1. 2H-WSSe: HSE06@PBE calculated direct band gap 2.137 eV; vs expt.: WSSe (alloy, P63/mmc): optical gap = 1.77 eV (1 layer, micro-photoluminescence peak)
2. orthorhombic HfSnSi₄Ge₆ (space group C222): SevenNet-l3i5 (machine-learned potential) formation enthalpy 0.12 eV atom⁻¹
3. WReS2Te2 (space group Pmn21): r2SCAN+D3(BJ) formation enthalpy -0.35 eV atom⁻¹
4. TaCr2 (space group P63/mmc), at 20 GPa: SevenNet-l3i5 (machine-learned potential) lowest zone-centre optic mode frequency (negative when imaginary) 83.84 cm-1
5. zinc-blende gallium arsenide (space group F4̄3m), -1.5% uniaxial strain along [111]: PBE+D3(BJ) lowest zone-centre optic mode frequency (negative when imaginary) 270.2 cm-1
6. Ge2Sb2Te5 (space group Cm): GGA-PBEsol volume 29.7 A^3/atom
7. Fe12Pt3Pd (space group I4/mmm): MACE-MPA-0 (machine-learned potential) lowest zone-centre optic mode frequency (negative when imaginary) 76.25 cm-1
8. rhombohedral CaAl₂HfO₆ (space group R32): MACE-MPA-0 (machine-learned potential) formation enthalpy -3.21 eV atom⁻¹